Simulation summary

With r2SCAN+rVV10, Reuss's bound, as under hydrostatic pressure, we obtain for kagome metal CsTi3Bi5 a B0 of 25 GPa.
With BLYP, we obtain for zinc aluminate spinel (Fd-3m, No. 227) a B0 of 180 GPa. When ZnAl2O4 (Fd-3m) is measured, the bulk modulus is 201.7 GPa (gahnite, powder, isothermal, third-order Birch-Murnaghan, unusually high K' = 7.62).
Calculations on cubic TlCl (thallous chloride) (Pm-3m, No. 221) with r2SCAN yield an average volume per atom of 28 Å^3/atom. As measured, it has a volume of 29.68 Å³/atom (diffraction).
Calculations on B1 sodium iodide (geometry optimized at the r²SCAN+rVV10 level) with r2SCAN (remark: of the electrons alone, at long wavelengths) yield an optical index n of 1.79 and a linear birefringence of 0.000. Experiment gives it a refractive index of 1.775 (undoped).
With r2SCANh, we obtain for bcc chromium metal a θ_Debye of 584 K. In the lab, Cr (Im-3m) shows a Debye temperature of 630 K (low-temperature value).
Calculations on orthorhombic Ba2YGaTe5 (Cmc2_1, No. 36) with RPBE yield an average volume per atom of 39 Å^3/atom. Measurements on Ba2YGaTe5 (Cmc21) find a volume of 34.73 Å³/atom (153 K, diffraction).
Calculations on hcp Re (P63/mmc) with vdW-DF3-opt2 yield a single-crystal elastic constant C33 of 690 GPa, a single-crystal elastic constant C44 of 161 GPa and a single-crystal elastic constant C66 of 178 GPa. As measured, it has a C33 of 717 GPa (hexagonal, single crystal, 293 K, ultrasonic), a C44 of 162.5 GPa (single crystal, 298 K) and a C66 of 171.4 GPa (hexagonal, single crystal, 298 K).
With r2SCAN, we obtain for D022 TaAl3 (I4/mmm) a cell parameter a of 3.838 angstrom and a c-axis lattice parameter of 8.511 angstrom. In experiments on it, a = 3.84 Å (tI8).
With revTPSS, we obtain for Mn2Mo3O8 (P63mc) an average volume per atom of 11 Å^3/atom. Experiment gives it a volume of 11.50 Å³/atom (diffraction).
Calculations on higher manganese silicide Mn15Si26 with PBE yield a local spin moment on Mn of 0.11 μ_B.
With HSE06+D3, we obtain for rock-salt CrN (Fm-3m) (remark: without LO-TO splitting) a highest phonon wavenumber at q = 0 (without LO–TO splitting) of 444 cm-1. When CrN (Fm-3m) is measured, the highest zone-centre phonon is 403 cm⁻¹ (film, 300 K, far-infrared ellipsometry).
Calculations on tetragonal DyVO4 (dysprosium orthovanadate) (I4_1/amd, No. 141) with HSE06+D3 yield a shear modulus of a randomly oriented polycrystal of 56.1 GPa, an aggregate Young's modulus of 150 GPa, a Poisson's ratio (polycrystalline average) of 0.335, a single-crystal elastic constant C11 of 279 GPa, a single-crystal elastic constant C12 of 52.7 GPa and a single-crystal elastic constant C13 of 93.1 GPa. Measurements on DyVO4 (I41/amd) find a C11 of 242 GPa and a C12 of 50 GPa (tetragonal I4_1/amd, 298 K, Brillouin scattering).